DFT results

TiTaMnIr (space group F-43m, no. 216); MACE-MPA-0 (machine-learned potential); longitudinal wave velocity of the polycrystalline aggregate: 4.933 km/s; polycrystalline transverse sound velocity: 2.531 km/s; θD^el: 344.6 K
BeCdSe2 (space group P-4m2, no. 115), +0.5% biaxial strain parallel to (001); WC; strain energy per atom: 0.247 meV/atom; average of the two in-plane principal stresses (tension taken as positive): 0.376 GPa
LiMgBO3 (space group P-1, no. 2), lattice parameters set to LiCdBO3 values; r2SCAN+D3(BJ)-ATM; calculated electronic band gap: 4.8 eV
alpha-Bi2SeO5, +1.6% biaxial strain in (100), no Poisson relaxation; r2SCAN+D3(BJ); strain energy per atom: 3.206 meV/atom; average of the two in-plane principal stresses (tension taken as positive): 1.925 GPa
Hf2ZrGeO8 (space group C222, no. 21); G0W0+BSE; binding energy of the first direct exciton: 0.791 eV; photon energy of the first optically allowed exciton resonance: 5.127 eV; refractive index n at 589 nm with electron-hole interaction: 2.063
LaYPt2 (space group Amm2, no. 38); BEEF-vdW; average volume per atom: 24 A^3/atom
AlAsO4 (space group P3121), +0.75% biaxial strain in the (0001) plane; DFT-PBEsol (remark: without LO-TO splitting); highest Γ-point phonon frequency: 992 1/cm
Ta4Nb3 (space group P6/mmm); DFT-PBEsol; average volume per atom: 18 A^3/atom
TlVOBr3Cl (space group P1, no. 1); r2SCAN+rVV10; average volume per atom: 25 A^3/atom
ordered Cd0.8Hg0.2S (space group I-4, no. 82); DFT-PBEsol (remark: without LO-TO splitting); highest Γ-point phonon frequency: 289 1/cm
RbH (space group P6_3/mmc, no. 194), lattice parameters set to CsH values; DFT (r2SCAN); softest optical mode frequency at q = 0 (negative if unstable): 39.90 1/cm; ε∞ (isotropic average): 2.538; long-wavelength refractive index n∞ averaged over polarisation directions: 1.593; Δn (ne − no): 0.005
HfAu4Al (space group Cmmm, no. 65); HSE03; calculated electronic band gap: 0.0 eV
Mg2Sc6N (space group Fm-3m); DFT-PBEsol; average volume per atom: 21 A^3/atom
RbNaS (space group P4/nmm), -0.5% uniaxial strain along [001]; PET-MAD-S 1.6 (machine-learned potential); Tr(κL)/3 at 300 K: 1.883 W/(m K); lattice thermal conductivity perpendicular to the c axis at 300 K: 2.094 W/(m K); c-axis lattice thermal conductivity at 300 K: 1.459 W/(m K); directionally averaged lattice thermal conductivity at 300 K without isotope scattering: 1.888 W/(m K)
CaO (space group F-43m); DFT-PBEsol; average volume per atom: 17 A^3/atom; vs lab value: CaO (Fm-3m): volume 13.91 Å³/atom (diffraction)
AgAlSnS4 (space group I-4, no. 82); hybrid DFT (HSE06); calculated electronic band gap: 2.8 eV